{"compound": "LuZrPd2Sb2", "space_group": "P-3m1", "system": "on the lattice of LaZrPd2Sb2", "method": "PBEsol+SOC", "density of states within about 0.2 eV of the Fermi energy [states/eV per atom]": 0.620}
{"compound": "BaMg4Ge2Si", "space_group": "P4/mmm", "method": "LDA (VWN)+SOC", "density of states within about 0.2 eV of the Fermi energy [states/eV per atom]": 0.194}
{"compound": "Heusler VCo2Al", "method": "r2SCAN meta-GGA", "density of states within about 0.2 eV of the Fermi energy [states/eV per atom]": 0.304, "mean Fermi speed [10⁵ m/s]": 3.292, "spin polarisation of the electronic states near the Fermi level [%]": 98.32, "highest spin magnetic moment among all atomic sites [μB]": 1.116, "experimental value": "ordered moment 0.92 μB (for Co)"}
{"compound": "MgCdInBi", "space_group": "Pmmm, orthorhombic", "system": "-1.6% uniaxial strain parallel to [001]", "method": "r2SCAN+SOC", "density of states within about 0.2 eV of the Fermi energy [states/eV per atom]": 0.378, "mean Fermi speed [10⁵ m/s]": 9.386}
{"compound": "SrCuZnGa", "space_group": "R3m", "method": "DFT-LDA", "density of states within about 0.2 eV of the Fermi energy [states/eV per atom]": 0.585, "mean Fermi speed [10⁵ m/s]": 4.885}
{"compound": "CsF2", "space_group": "I4/mmm, tetragonal", "method": "DFT-LDA", "density of states within about 0.2 eV of the Fermi energy [states/eV per atom]": 0.582, "mean Fermi speed [10⁵ m/s]": 4.011}
{"compound": "Heusler TaCo2Ga", "system": "under biaxial strain of -2.4% in the (001) plane", "method": "v2-sregTM", "density of states within about 0.2 eV of the Fermi energy [states/eV per atom]": 0.215, "mean Fermi speed [10⁵ m/s]": 4.382, "spin polarisation of the electronic states near the Fermi level [%]": 99.83, "highest spin magnetic moment among all atomic sites [μB]": 1.053}
{"compound": "ErAuCu4", "space_group": "F-43m, cubic", "method": "HSE06 hybrid DFT", "density of states within about 0.2 eV of the Fermi energy [states/eV per atom]": 0.407, "spin polarisation of the electronic states near the Fermi level [%]": -22.21, "highest spin magnetic moment among all atomic sites [μB]": 3.080}
{"compound": "HfRePtSe6", "space_group": "P3m1, trigonal", "system": "same cell size and shape as HfZrPtSe6", "method": "r2SCAN meta-GGA", "density of states within about 0.2 eV of the Fermi energy [states/eV per atom]": 0.174, "spin polarisation of the electronic states near the Fermi level [%]": -12.19, "highest spin magnetic moment among all atomic sites [μB]": 2.197}
{"compound": "Hf3SSeTe4", "space_group": "P3m1, trigonal", "method": "r2SCAN+rVV10", "density of states within about 0.2 eV of the Fermi energy [states/eV per atom]": 0.142, "Hill-averaged shear modulus G_H [GPa]": 21.20, "polycrystalline Young's modulus (Hill) [GPa]": 51.40, "second-order elastic constant C11 [GPa]": 96.29, "second-order elastic constant C12 [GPa]": 18.49, "second-order elastic constant C13 [GPa]": 9.48}
{"compound": "TiIrPtFe", "space_group": "Pmmm", "method": "optB88-vdW", "density of states within about 0.2 eV of the Fermi energy [states/eV per atom]": 0.889, "mean Fermi speed [10⁵ m/s]": 3.231, "spin polarisation of the electronic states near the Fermi level [%]": -23.85, "highest spin magnetic moment among all atomic sites [μB]": 2.290}
{"compound": "BaSi2", "space_group": "P6/mmm, hexagonal", "method": "r2SCAN meta-GGA", "density of states within about 0.2 eV of the Fermi energy [states/eV per atom]": 0.582, "mean Fermi speed [10⁵ m/s]": 5.967}
{"compound": "ZrNi5As", "space_group": "P4/mmm, tetragonal", "system": "same cell size and shape as ZrPd5As", "method": "r2SCAN+rVV10", "density of states within about 0.2 eV of the Fermi energy [states/eV per atom]": 0.578}
{"compound": "Ru3Zn", "space_group": "P-6m2, hexagonal", "system": "under biaxial strain of +2% in the (10-10) plane", "method": "DFT-LDA", "density of states within about 0.2 eV of the Fermi energy [states/eV per atom]": 0.618, "mean Fermi speed [10⁵ m/s]": 4.765}
{"compound": "CsZn2", "space_group": "Imma, orthorhombic", "method": "r2SCAN meta-GGA", "density of states within about 0.2 eV of the Fermi energy [states/eV per atom]": 0.485}
{"compound": "Co3PdMn4", "space_group": "Im-3m, cubic", "system": "same cell size and shape as Co3NiMn4", "method": "HSE06 hybrid DFT", "density of states within about 0.2 eV of the Fermi energy [states/eV per atom]": 0.690, "spin polarisation of the electronic states near the Fermi level [%]": -66.42, "highest spin magnetic moment among all atomic sites [μB]": 3.892}